Simulation summary

Compound, Space group, System, Method, Remark, Result, experiment
cubic WN₂, Fd3̄m, "Se_N center, 1/16 substitution", HSE, -, calculated widest DOS gap near the Fermi level EF 1.461 eV; calculated E_LUMO − E_HOMO 0.000 eV, -
Sc₂S₃, -, "Bi_S center (3-fold site) in a sheet, 1/21 substitution", DFT-LDA, -, calculated widest DOS gap near the Fermi level EF 0.624 eV; calculated E_LUMO − E_HOMO 0.000 eV, -
chalcopyrite SnCdP₂, -, -, HSE, -, calculated widest DOS gap near the Fermi level EF 1.245 eV; calculated E_LUMO − E_HOMO 1.245 eV, band gap = 1.14 eV
Sc4In3AlN8, R3m, -, HSE, -, calculated widest DOS gap near the Fermi level EF 2.178 eV; calculated E_LUMO − E_HOMO 2.178 eV, -
hexagonal SrBa₂Cl₆, P6̄2m, -, DD-r2SCANH, -, calculated widest DOS gap near the Fermi level EF 7.273 eV; calculated E_LUMO − E_HOMO 7.273 eV, -
4H-SiC, -, "Fe_Si center (site 2 of 2), 1/16 substitution", HSE, -, calculated widest DOS gap near the Fermi level EF 2.352 eV; calculated E_LUMO − E_HOMO 2.352 eV, "undoped SiC (4H, P63mc): band gap = 3.26 eV (300 K)"
stannite HgCu₂SiTe₄, I4̄2m, -, r2SCAN-L, -, calculated widest DOS gap near the Fermi level EF 0.233 eV; calculated E_LUMO − E_HOMO 0.233 eV, -
M'-type TaYO₄, -, "Ru_Ta center, 1/4 substitution", DD-RSH-CAM, -, calculated widest DOS gap near the Fermi level EF 4.594 eV; calculated E_LUMO − E_HOMO 4.594 eV; total magnetic moment per cell 3 μB, "TaYO4 (P2/c): optical gap = 5.1 eV (at an unstated temperature, from absorption and luminescence, on a powder)"
Li2PbF6, R3, -, r²SCAN, -, calculated widest DOS gap near the Fermi level EF 4.536 eV; calculated E_LUMO − E_HOMO 4.139 eV, -
orthorhombic ordered In₀.₇₅Al₀.₂₅P₀.₅As₀.₅, Amm2, "Hg_In center (site 1 of 2), 16.7% Hg-doped", r²SCAN, -, calculated widest DOS gap near the Fermi level EF 0.678 eV; calculated E_LUMO − E_HOMO 0.000 eV, -
tetragonal CuAgRb₂Br₄Cl₂, I4/mmm, "neutral Cu_Ag center, cell size N_atoms = 40", HSE, -, calculated widest DOS gap near the Fermi level EF 2.821 eV; calculated E_LUMO − E_HOMO 0.292 eV, -
MgCu2GeSe4, I-42m, -, AM05, doubtful: the result may have an error that comes from the set-up or the analysis, calculated widest DOS gap near the Fermi level EF 0.210 eV, -